First-principles data

We ran SevenNet-l3i5 (machine-learned potential) on ordered Ti₀.₈Zr₀.₂ in I4/m (remark: doubtful: it relaxed to a cell whose proportions differ from the given one's by over 8%) and found that its average volume per atom is 19 Å3/atom.
We ran r²SCAN+SOC on Nb₆CN₂ in P312 and found that its DOS within ~0.2 eV of EF is 0.315 states/eV per atom.
We ran DFT-PBEsol on MgZn₂Se₂Te in Cm and found that its minimum optical phonon frequency ω_min at the Γ point (imaginary modes negative) is 57.50 cm^-1, its directionally averaged lattice thermal conductivity κL at 300 K is 8.829 W/mK and its direction-averaged lattice contribution to the thermal conductivity at 300 K with every element isotopically pure is 9.110 W/mK.
We ran DFT-PBEsol on TaAl₃ in Pm-3m and found that its bulk modulus B is 132 GPa.
When K₂NaLiTe₂ in P-4m2 is calculated with DSH, the theoretical bandgap is 3.9 eV.
In experiments on unstrained LaAlGe (I41md), the band gap is 0 eV (a metal, no gap). When LaAlGe in P6/mmm (on the lattice of LaGaGe) is calculated with DFT (r2SCAN), the theoretical bandgap is 0.0 eV.
When LaY₂Sn in P4mm is calculated with DFT-PBEsol (remark: without LO-TO splitting), the highest optical phonon frequency at Γ is 148 cm^-1.
When ScTaO₄ in P2/c (on the lattice of ScBiO4) is calculated with vdW-DF3-opt1, the theoretical bandgap is 3.7 eV.